Simulation summary

Formula	Symmetry	System	experimental value	Functional	Calculated Eg^dir [eV]
orthorhombic MgGeN2	Pna21	+3% biaxial strain in the (100) plane	MgGeN2 (Pna21): band gap = 4.28 eV (film, optical transmittance)	HSE06@PBE	3.873